Calculated properties

YNi₃Zn₂ (Cmmm); LAK (remark: doubtful: it includes the strain energy of another functional's geometry); formation energy from the elements -0.29 eV/atom
MgHfZn (P4/nmm); hybrid DFT (HSE06); DOS near EF (about ±0.2 eV) 0.460 states/eV per atom
SnInAsSe (P3m1); DFT (LDA); computed Eg (direct) 0.371 eV
LaRhSiN (P4/nmm); optB88-vdW; DOS near EF (about ±0.2 eV) 0.368 states/eV per atom
Ti3ReNi2 (P4/mmm); DFT-PBEsol; volume 13.7 Å^3/atom
Ga₃Al₂N₄P (R3m), +1% biaxial strain in the (10-10) plane; hybrid DFT (HSE06); DOS near EF (about ±0.2 eV) 0.050 states/eV per atom; strain-induced change in total energy 2.668 meV per atom; average in-plane normal stress (+ tensile, − compressive) 3.243 GPa
ordered Ga₀.₆In₀.₄Bi (I-4m2), +0.8% biaxial strain in the (100) plane; DFT (LDA); volume 33.3 Å^3/atom
ordered In₀.₅Al₀.₅Sn (P4/mmm); hybrid DFT (HSE06) (remark: doubtful: it relaxed to a cell whose proportions differ from the given one's by over 8%); lowest zone-center optical phonon frequency (negative if imaginary) 25.97 1/cm
Ni3In (Pm-3m); DFT (LDA); net spin moment 0.16 μB/atom
MgLaLuSiO₆ (R3); DFT-PBEsol; volume 10.6 Å^3/atom
MgCd₂WO₆ (R3); hybrid DFT (HSE06); computed E_gap 4.05 eV
ordered Mg₀.₅Zn₀.₅Rh (Fm-3m); HSEsol; volume 13.6 Å^3/atom
WPtRh (P4/nmm); DFT (LDA); DOS near EF (about ±0.2 eV) 1.140 states/eV per atom
HfCuZn₆ (P4/mmm); DFT-PBEsol; volume 14.3 Å^3/atom
Cd₅ZnSSe₅ (R3), -0.5% biaxial strain in the (0001) plane; Stillinger-Weber (force field); lowest zone-center optical phonon frequency (negative if imaginary) 78.31 1/cm
Ta3In (Cmmm); HSEsol+SOC; computed E_gap 0.00 eV
ordered Ga₀.₅Al₀.₅N (Pmmn), at 8 GPa; PET-MAD-S 1.6 (machine-learned potential); directionally averaged lattice thermal conductivity κL at 300 K 20.92 W/mK; average κL at 300 K (isotopically pure) 21.06 W/mK
CsLiSO₄ (F-43m); rSCAN; computed E_gap 5.98 eV
Ga₅BAs₆ (Pmm2); DFT-PBEsol; lowest zone-center optical phonon frequency (negative if imaginary) 57.61 1/cm; directionally averaged lattice thermal conductivity κL at 300 K 21.43 W/mK; average κL at 300 K (isotopically pure) 21.81 W/mK
Sr2Hf3O8 (C2/m); r2SCAN+D3(BJ)-ATM (remark: doubtful: it includes the strain energy of another functional's geometry); formation energy from the elements -3.65 eV/atom
Cu₂InFeSe₄ (I-42m); hybrid DFT (HSE06) (remark: doubtful); computed E_gap 0.57 eV
ScPdCu4 (F-43m); AM05; volume 13.2 Å^3/atom
MgYNi₂Bi₂ (P-3m1); r2SCAN+rVV10 (remark: doubtful: it includes the strain energy of another functional's geometry); formation energy from the elements -0.35 eV/atom
MgCa2S3 (Immm); MACE-MPA-0 (machine-learned potential); volume 21.5 Å^3/atom
ordered LaYTe₀.₅Se₁.₅At₂ (Cm); r2SCAN+D3(BJ); formation energy from the elements -1.90 eV/atom
Ti₂Ta₃ (C2/m); PBEsol+DMFT; highest long-lived on-site d-electron moment in the paramagnetic (PM) phase 0.232 Bohr magnetons; max. instantaneous d moment 1.632 Bohr magnetons; quasiparticle mass enhancement 1.112
YCrF₆ (R-3), -4.5% biaxial strain in the (0001) plane; DFT (r2SCAN); highest spin moment of any atom 2.550 Bohr magnetons; strain-induced change in total energy -3.491 meV per atom; average in-plane normal stress (+ tensile, − compressive) 0.121 GPa
ordered Na₀.₅Li₀.₅ScTe₂ (I-4); HISS; computed Eg (direct) 3.258 eV
Ba2LaTaO6 (C2/m); r2SCAN+D3(BJ); computed E_gap 4.14 eV
Ga₃P₂Sb (Cm); DFT (r2SCAN) (remark: without LO-TO splitting); highest phonon wavenumber at q = 0 (without LO–TO splitting) 367 1/cm; vs observed: Ga3P2Sb (alloy, F-43m): highest zone-centre phonon = 335 cm⁻¹ (film, Raman scattering)
K₂PdO₃ (C2/m); SevenNet-0 (machine-learned potential); Voigt–Reuss–Hill shear modulus 30.56 GPa; Young's modulus E in the Hill approximation 80.61 GPa; νH 0.319; aggregate compressional wave velocity VP 5.149 km/s; transverse wave speed cT in a polycrystalline solid 2.656 km/s; elastic Debye temperature θD 360.1 K
AlVO₄ (C2/m); DFT (LDA) (remark: doubtful: it includes the strain energy of another functional's geometry); formation energy from the elements -3.01 eV/atom